DFT results

A dilute As solute in trigonal Fe2Si3 in P-3m1 was studied in DFT-r2SCAN, where its dissolution energy of arsenic equals 0.93 eV, its enthalpy of solution of As at saturation equals 1.01 eV and its volume change per As solute atom equals 2.6 Å3.
monoclinic Hg2Ge2AsP3 in C2 was studied in DFT-r2SCAN, where its density ρ equals 6.42 g/cm³, its formation energy ΔEcp relative to the most competing phases equals 22 meV/atom and its cohesive energy of the solid equals 2.71 eV atom⁻¹.
Within DFT-r2SCAN, monoclinic V2Mo2C3(201) surface in C2/m is found to have a specific surface energy of 2.31 J/m².
trigonal Ti2Rh3Cu in P-3m1 was studied in DFT-r2SCAN, where its density ρ equals 9.31 g/cm³, its formation energy ΔEcp relative to the most competing phases equals -18 meV/atom, its cohesive energy of the solid equals 5.66 eV atom⁻¹ and its DOS at EF equals 0.23 per eV per atom.
Within DFT-PBEsol, Co2Ge in Pnma is found to have a compression modulus of 213 GPa.
rhombohedral Mn3Co3Ga2(11-20) surface in R3m was studied in RPBE (remark: on (11−20), next to Co, Ga and Mn), where its RPBE energy of N2 fragments coadsorbed on neighboring sites equals -0.60 eV.
Within DFT-r2SCAN, orthorhombic AlWCl8 in Cmcm (remark: the magnetic order is undecided) is found to have a magnetization M of 0.10 μB per atom.
Within HSE06 with spin-orbit coupling where it matters, averaged at 300 K, over all directions, wurtzite InP in P63mc is found to have a HSE06 mean hole effective mass mh* of 0.75 m_0. Experimentally, InP (P63mc) has a hole mass of 0.81 m_e (nanostructure, along c, magneto-photoluminescence up to 29 T).
tetragonal MnRhAl2 in I4/mmm was studied in DFT-r2SCAN, where its magnetization M equals 0.00 μB per atom.
cubic Cs2LiSbCl6 in Fm-3m was studied in derived from HSE06, and from the study of self-trapping (r²SCAN+rVV10, with the carrier's self-interaction removed), with any spin-orbit correction, where its calculated energy gap, corrected for any spin-orbit coupling, minus the depth of the self-trapped hole (STH) state measured from the VBM equals 1.64 eV.
Within r²SCAN+rVV10, Sc2SiTe in I41/amd is found to have a compression modulus of 73 GPa.
Within DFT-r2SCAN, Na2Ti6O13 in C2/m is found to have a density ρ of 3.51 g/cm³, a formation energy ΔEcp relative to the most competing phases of -2 meV/atom and a cohesive energy of the solid of 6.36 eV atom⁻¹.
Within r²SCAN+rVV10, β-BiNbO4 is found to have a formation energy from the elements of -2.36 eV atom⁻¹.
Within an optimally tuned hybrid (PBE-based, with a spin-orbit correction), orthorhombic Li2CdGeO4 in Pmn21 is found to have a calculated optimally tuned hybrid-functional separation between the lowest direct gap and the fundamental gap of 0.14 eV.
The (100) surface of RbB3O5 in P212121 was studied in DFT-r2SCAN, where its ionization potential (IP) equals 5.67 eV.
Within DFT-r2SCAN, hexagonal Sc2InC in P63/mmc is found to have a particle elongation (Gibbs–Wulff construction) of 1.2, a Wulff shape flatness of 1, a fraction of the Wulff shape covered by the predominant {hkl} family of 40 %, a surface energy weighted by Wulff facet area fractions of 1.297 J/m², a formation energy at a particle size of 5 nm of -0.483 eV atom⁻¹ and a Wadell sphericity of the Wulff polyhedron of 0.92.
Within DFT-r2SCAN, LaGaAl3 in I4mm is found to have a charge-current spin polarization Pj (majority spin positive) of 0.00 %, a min. plasma freq. over all directions of 4.74 eV, a plasma frequency maximized over polarization directions of 5.68 eV, a resistivity–mean free path product of 13.4 10⁻¹⁶ Ω m², a ρ × λ (best axis) of 10.4 10⁻¹⁶ Ω m² and a resistivity × electron MFP, worst axis of 15.7 10⁻¹⁶ Ω m².
triclinic ordered GaTe0.5S2.5 in P1 was studied in r²SCAN+rVV10, where its rigidity modulus equals 11 GPa and its tensile modulus equals 29 GPa.
orthorhombic Fe5Ga3 in Cmmm (pH: 7) was studied in a Pourbaix diagram (r²SCAN, with tabulated energies of ions and oxides), where its ΔG_pbx (pH 7, 1.23 V) equals 4.25 eV atom⁻¹, its dissolved plus gaseous atom fraction on an O- and H-free basis (pH = 7, E = 1.23 V) equals 0.00 % and its volume ratio of oxygen-containing solid products to the parent phase at pH 7 and 1.23 V equals 2.0.
rhombohedral NaGdSe2 in R-3m was studied in DFT-r2SCAN, where its density ρ equals 5.37 g/cm³, its formation energy ΔEcp relative to the most competing phases equals -143 meV/atom and its cohesive energy of the solid equals 4.50 eV atom⁻¹.
rhombohedral Cr2Rh2C in R-3m was studied in DFT-r2SCAN, where its max. atomic moment equals 1.02 Bohr magnetons, its saturation magnetisation μ_0M_s equals 0.00 T, its absolute spin polarisation at the Fermi level equals 0.00 % and its energy advantage of parallel spin alignment over the best alternative arrangement equals -38 meV per magnetic atom.
RbAu3Se2 in P-3m1 was studied in DD-r²SCANH with spin-orbit coupling, where its calculated band gap equals 2.10 eV.
orthorhombic BeGeN2 in Pmc21 was studied in DFT-r2SCAN, where its density ρ equals 4.96 g/cm³, its formation energy ΔEcp relative to the most competing phases equals -164 meV/atom and its cohesive energy of the solid equals 5.08 eV atom⁻¹.
LiSr2ReO6 in I4/m was studied in DFT-HSE06, where its calculated smallest direct gap equals 3.42 eV, its calculated band gap including spin-orbit coupling equals 3.38 eV and its density ρ equals 6.32 g/cm³.
Ruddlesden–Popper Ba3Sn2O7 was studied in DFT-r2SCAN, where its density ρ equals 6.81 g/cm³, its formation energy ΔEcp relative to the most competing phases equals -1 meV/atom and its cohesive energy of the solid equals 5.26 eV atom⁻¹.
The (100) surface of YMg10Ag2 in Fmmm was studied in DFT-r2SCAN, where its specific surface energy equals 0.89 J/m².
Within DFT-r2SCAN, the sulfur interstitial in cubic MnCo10B3 in Fm-3m is found to have a binding energy Eb of one inserted S atom of -0.43 eV, a relaxation volume of one S interstitial of 5.5 Å3 and a difference in total cell magnetic moment (with minus without one interstitial S atom) of -1.74 Bohr magnetons.
Within DFT-r2SCAN, orthorhombic In4Te3 in Pnnm (treated as non-magnetic) is found to have a density ρ of 6.02 g/cm³ and a cohesive energy of the solid of 2.74 eV atom⁻¹.
Within DFT-r2SCAN, HfZr2N4 in Pnma is found to have a calculated band gap of 0.18 eV.
orthorhombic PrUTe6 in Amm2 was studied in r²SCAN+rVV10 (remark: 4f moments left out), where its magnetization M equals 0.00 μB per atom.
hexagonal AuCd3(11-22) surface in P63cm was studied in r²SCAN+rVV10, where its specific surface energy equals 0.89 J/m².
Within DFT-r2SCAN, Ho3NiSi2 in Pnma is found to have a density ρ of 7.93 g/cm³, a formation energy ΔEcp relative to the most competing phases of -26 meV/atom and a DOS at EF of 0.45 per eV per atom.